First-principles data

According to PET-OMat-S (machine-learned potential), Hg₂Be₃S₅ in R3m, no. 160 has a formation energy of -0.54 eV/atom.

At the MS-B86bl level, Fe₃In in Pm3̄m, no. 221 shows a formation energy of 0.10 eV/atom.

At the optB88-vdW level, GaPbS in R3̄m, no. 166 (remark: doubtful: it includes the strain energy of another functional's geometry) shows a formation energy of -0.38 eV/atom.

According to DFT-LDA, NbVSi in P4/nmm, no. 129 (remark: doubtful: it includes the strain energy of another functional's geometry) has a formation energy of -0.65 eV/atom.

At the r²SCAN level, CaNi4O8 in R-3m shows a formation energy of -1.39 eV/atom.

At the r²SCAN level, In₂PSb in P3m1, no. 156 shows a formation energy of -0.24 eV/atom.

At the GGA-PBEsol level, HfZr₃Au₈ in Immm, no. 71 shows a formation energy of -0.63 eV/atom.

According to GGA-PBEsol, Ti3VSi2 in Cmmm has a formation energy of -0.59 eV/atom.

At the GGA-PBEsol level, Nb₅VN₃ in Cm, no. 8 shows a formation energy of -1.05 eV/atom.

At the GGA-PBEsol level, Ta2V4AsP5 in Cm shows a formation energy of -0.88 eV/atom.

According to WC, Hf₂Ti₃MoN₆ in P3̄m1, no. 164 (remark: doubtful: it includes the strain energy of another functional's geometry) has a formation energy of -1.89 eV/atom.

At the PET-OMAD-S (machine-learned potential) level, BeZn₃S₂Se₂ in R3m, no. 160 shows a formation energy of -0.78 eV/atom.

According to OFR2, Sr₄Rh₄PbSi₃ in I4mm, no. 107 (remark: doubtful: it includes the strain energy of another functional's geometry) has a formation energy of -0.67 eV/atom.

At the GGA-PBEsol level, Cu₂Ag in P4/nmm, no. 129 shows a formation energy of 0.18 eV/atom.

At the WC level, TaMo₂C₃ in P6̄m2, no. 187 (remark: doubtful: it includes the strain energy of another functional's geometry) shows a formation energy of -0.27 eV/atom.

At the optPBE-vdW level, MgCdSe₂ in Pc, no. 7 shows a formation energy of -0.91 eV/atom.

According to r²SCAN, HgAlSBr in P3m1, no. 156 (remark: doubtful: it includes the strain energy of another functional's geometry) has a formation energy of -0.95 eV/atom.

At the WC level, HfZrHg₂ in P4mm, no. 99 shows a formation energy of -0.14 eV/atom.

According to PBEsol+SOC, chalcopyrite ZnSnAs2 in I-42d (remark: doubtful: it includes the strain energy of another functional's geometry) has a formation energy of -0.15 eV/atom. Experiment gives it a formation enthalpy of -58.6 kJ/mol.

At the MACE-MPA-0+D3(BJ) (machine-learned potential) level, CdHgZn₂S₄ in Cm, no. 8 shows a formation energy of -0.63 eV/atom.

At the rev-vdW-DF2 level, GaS in R-3m shows a formation energy of -0.73 eV/atom. Experiment gives GaS (P63/mmc) a formation enthalpy of -210 kJ/mol (298 K, thermochemical tables).

According to RPA@r2SCAN, Pt₂CuIn in Fm3̄m, no. 225 has a formation energy of -0.39 eV/atom.

According to r2SCAN+D3(BJ), aluminium arsenide in P4₂/mnm, no. 136 (remark: doubtful: it includes the strain energy of another functional's geometry) has a formation energy of -0.53 eV/atom. As measured, AlAs (zincblende, F-43m) has a formation enthalpy of -116.3 kJ/mol, or -0.6027 eV/atom (300 K).

According to r²SCAN, ZrHfMo in P3m1, no. 156 has a formation energy of 0.04 eV/atom.